How well do first-principles methods describe Sc2Co12P7 (P-6)?

Lattice constant a. Calculations give 8.921 Å with PBE and 8.821 Å with PBEsol. Experiment gives 8.973 Å (X-ray diffraction).

Lattice constant c. Calculations give 3.517 Å with PBE and 3.472 Å with PBEsol. Measurements give 3.531 Å (X-ray diffraction).